Calculated properties

## SrSc2TiO6 (space group R3)
HSE06 results
calculated band gap: 5.2 eV

## zinc-blende ZnS (space group F-43m)
PBE+D3(BJ) results
calculated band gap: 2.2 eV
expt.: band gap 3.67 eV (sphalerite)

## Bi2ScAlO6 (space group P4/mmm)
HSEsol results
calculated band gap: 1.9 eV

## TiSiC2 (space group P3m1)
HSE06 results
calculated band gap: 1.9 eV

## Sn2Si6C7Ge (space group P3m1), +2.4% biaxial (0001) strain at constant perpendicular cell length
GFN1-xTB (tight binding) results
calculated band gap: 0.0 eV

## LaScTe3 (space group P3m1)
B3PW91 results
calculated band gap: 2.0 eV

## FePdPt2 (space group I4/mmm)
LDA results
calculated band gap: 0.0 eV

## ScCdInO4 (space group Imma), uniaxial strain ∥ [100]: +3%, transverse dimensions constant
r2SCAN results
calculated band gap: 2.2 eV

## Ge2Sb2Se2Te3 (space group Cm), under uniaxial strain of +1.5% in the [100] direction
PBEsol results
remark: doubtful: the gap is so narrow that the bands may be crossed or inverted
calculated band gap: 0.1 eV

## Ga2Al2BP5 (space group R3m), under uniaxial strain of -3% in the [11-20] direction
r2SCAN results
calculated band gap: 0.9 eV

## Cd4AsPCl2 (space group Pm), Pm atomic arrangement with 46% mixed pairs
LAK results
calculated band gap: 0.0 eV

## Li7AgO4 (space group P-43m), with the lattice vectors of NaLi7O4
HSE06@PBE results
calculated band gap: 4.1 eV

## SnGeSi6 (space group P-42m), at 0.5 GPa
PBE0@PBE results
calculated band gap: 1.2 eV

## hexagonal CsMgCl3
PBEsol results
calculated band gap: 4.9 eV
expt.: band gap 8.5 eV

## WSSe, sheet
HSE03 results
calculated band gap: 2.2 eV

## ferroelectric NaNO2, +4.5% shear, axes [001] and [100]
GW (G0W0 from PBE) results
calculated band gap: 6.6 eV
expt.: unstrained NaNO2 (Imm2): optical gap 3.14 eV (single crystal, 298 K, approximate, optical absorption edge)

## ordered Zr0.2Ti0.8N (space group Immm), (001)-plane biaxial strain: +1%
PBE results
calculated band gap: 0.0 eV

## ordered Sc0.5In0.5N (space group R-3m), uniaxial strain ∥ [1-100]: +4.5%, transverse dimensions constant
HSE06+D3(BJ) results
calculated band gap: 2.6 eV

## ordered Zr0.5Hf0.5Si (space group Pmc21)
LAK results
calculated band gap: 0.0 eV

## Hf4VC5 (space group R-3m), with the lattice vectors of Ta4VC5
PBEsol results
calculated band gap: 0.0 eV

## Cs2YAgF6 (space group Fm-3m), +3% biaxial strain in the (110) plane
WC results
calculated band gap: 3.2 eV

## α-SnSe
HSE06@PBE results
remark: doubtful
calculated band gap: 1.1 eV
expt.: band gap 0.96 eV (orthorhombic alpha-SnSe, single crystal, 300 K)

## YSc2InN4 (space group I4/mmm), uniaxial strain ∥ [100]: +2.25%, transverse dimensions constant
revPBE results
calculated band gap: 0.7 eV

## GaVC2 (space group P3m1)
rSCAN results
calculated band gap: 0.0 eV